Simulation summary

| Formula | Symmetry | System | experimental value | Method | Remark | Result |
|---|---|---|---|---|---|---|
| YTh₂O | #164 | nonmagnetic calculation | - | r²SCAN | - | mean atomic volume 26.5 Å³/atom |
| Na2AgSb | Cmcm | - | - | HSE | - | calculated band gap Eg 1.06 eV |
| Cr₈Al₃B₆ | #65 | - | - | r²SCAN | - | rigidity modulus 157.3 GPa; modulus of elasticity in tension 365 GPa |
| Tl₂CdSnSe₄ | #121 | - | - | r2SCAN+rVV10 | without LO-TO splitting | ω_max(Γ) 241 cm⁻¹ |
| CsHgScTe₃ | #63 | - | - | r²SCAN | without LO-TO splitting | ω_max(Γ) 214 cm⁻¹ |
| Rb₂AgMnCl₆ | #225 | - | - | r2SCAN+U+rVV10 | - | volumetric mass density 3.58 g cm⁻³; decomposition energy ΔEd (compound minus competing phases) -4 meV atom⁻¹; density of states at the Fermi energy 0.12 per eV per atom |
| BaMg₂SnGe | #107 | - | - | r²SCAN | - | volumetric mass density 4.62 g cm⁻³; E_coh per atom 3.08 eV atom⁻¹; density of states at the Fermi energy 0.194 per eV per atom |
| Ir2Ga2Ge | Pbcn | - | - | r2SCAN+rVV10 | - | volumetric mass density 12.95 g cm⁻³; decomposition energy ΔEd (compound minus competing phases) 4 meV atom⁻¹; E_coh per atom 5.52 eV atom⁻¹; density of states at the Fermi energy 0.04 per eV per atom |
| Cs₄Ag₃Cl₃ | #150 | nonmagnetic calculation | - | vdW-DF3-opt2 | - | mean atomic volume 37.6 Å³/atom |
| NbNiB₂ | #62 | - | - | r²SCAN | - | formation enthalpy -0.67 eV atom⁻¹ |
| PbNbSe₂ | #194 | - | - | r²SCAN | - | formation enthalpy -0.84 eV atom⁻¹ |
| Al₄CO₄ | #8 | - | - | r²SCAN | - | magnetic moment per atom 0.00 Bohr magnetons per atom |
| AuAlS₂ | #72 | - | - | HSE | - | calculated minimum vertical gap between the valence and conduction bands 2.48 eV |
| K₃NbO(HF₂)F₅ | #15 | - | - | at 0 K, the Pockels tensor | - | maximum rij^S 0.00 pm/V; maximum clamped n³r/ε (ε along the applied field) 0.00 pm/V; clamped Pockels figure of merit n³r maximised over direction 0.0 pm/V |
| CaAlB₄ | #191 | - | - | r²SCAN | - | fraction of incident solar radiation absorbed by a flat surface 52 %; Q_LSP (−ε′/ε″) at 800 nm 0.33; R at 800 nm 53 %; luminous transmittance in daylight (10 nm film) 54 %; variation of reflectance R with polarisation at 800 nm 5 points |
| CaNiO₂ | #166 | - | - | r2SCAN+U | - | magnetic moment per atom 0.00 Bohr magnetons per atom |
| Na₃VF₆ | #12 | - | - | r2SCAN+U | the magnetic order is undecided | magnetic moment per atom 0.20 Bohr magnetons per atom |
| Li₂ZnGe | #216 | - | - | r2SCAN, of the electrons alone, at long wavelengths | - | refractive index 4.650; optical anisotropy Δn 0.000 |
| CdGeCl₄ | #156 | - | - | r2SCAN+D4 | - | mean atomic volume 25.5 Å³/atom |
| RbNa(BF4)2 | P-3 | - | - | r²SCAN | - | formation enthalpy -3.21 eV atom⁻¹ |
| LiSrLaSe₃ | #44 | - | - | r²SCAN | - | high-frequency dielectric constant 5.45 |
| Ge₂SiO₄(BO₃) | #1 | - | - | r2SCAN+rVV10 | - | volumetric mass density 3.18 g cm⁻³; E_coh per atom 5.76 eV atom⁻¹ |
| NaScO2 | Cmme | gap: G0W0 | - | the Bethe-Salpeter equation (on r2SCAN's bands) | - | S1 exciton binding energy (BSE) 0.829 eV; energy of the first bright exciton relative to the lowest singlet exciton 274 meV; energy difference ΔE between the first non-dark singlet state and the lowest singlet state 0.000 meV; total oscillator strength per unit volume of the lowest-energy bright exciton 0.31 per nm³; f_osc (first bright exciton, optimal polarization) 0.9 per nm³; singlet–triplet energy gap ΔEST 41.1 meV |
| Ba2YAsO6 | Fm-3m | - | - | r²SCAN | - | formation enthalpy -2.84 eV atom⁻¹ |
| DyOBr | #129 | - | - | r²SCAN | - | high-frequency dielectric constant 3.93 |
| Sn6TaOF15 | Cc | - | - | HSE | - | calculated minimum vertical gap between the valence and conduction bands 4.55 eV |
| GaSeBr | R3m | - | - | a calculation of effective masses (r2SCAN on HSE06+D3's structure, without spin-orbit coupling) | - | hole effective mass in the lightest direction 0.97 m₀; mh* along the heaviest direction 4.31 m₀; energy separation between the highest and second-highest valence bands at the VBM k-point 0.00 eV; minimum CB to CB+1 separation ΔE_min around the CBM 3.35 eV; closest approach in energy of the top valence band to the next lower band around the VBM 0.00 eV |
| Li₆CoCrO₄F₄ | #10 | - | - | r2SCAN+U | - | formation enthalpy -2.61 eV atom⁻¹ |
| Os₂Pt | #166 | - | - | r²SCAN | - | 1/α at 30.4 nm (TDDFT) 14.3 nm; 1/α at 58.4 nm (TDDFT) 3.4 nm; 30.4 nm reflectivity calculated with time-dependent DFT 2.08 %; 58.4 nm reflectivity calculated with time-dependent DFT 37.3 % |
| β-ZrF₄ | - | - | ZrF4 (P42/m): volume = 12.04 Å³/atom (293 K, diffraction) | r²SCAN | - | mean atomic volume 12.3 Å³/atom |
| K2S5 | P212121 | - | density = 2.13 g/cm³ | r2SCAN+rVV10 | - | volumetric mass density 2.23 g cm⁻³; decomposition energy ΔEd (compound minus competing phases) -11 meV atom⁻¹; E_coh per atom 3.18 eV atom⁻¹ |
| ZnAu₂Cl₄ | #134 | - | - | r2SCAN+rVV10 | - | volumetric mass density 5.69 g cm⁻³; decomposition energy ΔEd (compound minus competing phases) 94 meV atom⁻¹; E_coh per atom 2.78 eV atom⁻¹ |